DFT results

crystal  space group  system  method  result  experimental value
RuAsTe  P2₁/c, no. 14  sheared by +5.4% between the [100] and [010] axes  BEEF-vdW  lowest optical phonon at the zone centre (negative if imaginary) 91.79 cm⁻¹  -
ZrTiNi  P4/nmm, no. 129  in the unit cell of ZrTiPd  DFT (r2SCAN)  lowest optical phonon at the zone centre (negative if imaginary) 46.67 cm⁻¹  -
Pb₃CdSe₄  C2/m, no. 12  -  GFN1-xTB (tight binding)  lowest optical phonon at the zone centre (negative if imaginary) 52.74 cm⁻¹  -
SrB₂C₂  P4/mbm, no. 127  -  DFT (PBEsol)  lowest optical phonon at the zone centre (negative if imaginary) 126.0 cm⁻¹  -
B2NP  P-4m2  +2% biaxial strain in the (001) plane  DFT (PBEsol)  lowest optical phonon at the zone centre (negative if imaginary) 398.2 cm⁻¹; mean lattice thermal conductivity at 300 K 69.30 W/(m K); lattice thermal conductivity across the c axis at 300 K 69.52 W/(m K); lattice thermal conductivity along the c axis at 300 K 68.86 W/(m K); mean lattice thermal conductivity at 300 K with a single isotope of each element 72.57 W/(m K)  -
half-Heusler LiCdSb  -  -  DFT (PBEsol)  lowest optical phonon at the zone centre (negative if imaginary) 131.3 cm⁻¹; mean lattice thermal conductivity at 300 K 4.011 W/(m K); mean lattice thermal conductivity at 300 K with a single isotope of each element 4.058 W/(m K)  thermal conductivity = 3.2 W/(m K) (polycrystal, 303 K, less the electrons' part, laser flash)
Hf2ZrIr6Pt3  C2/m  +1.5% biaxial strain in the (001) plane  DFT (r2SCAN)  lowest optical phonon at the zone centre (negative if imaginary) 85.51 cm⁻¹  -
V₂Al₃  C2/m, no. 12  -1% [001] uniaxial strain  DFT (PBEsol)  lowest optical phonon at the zone centre (negative if imaginary) 193.7 cm⁻¹  -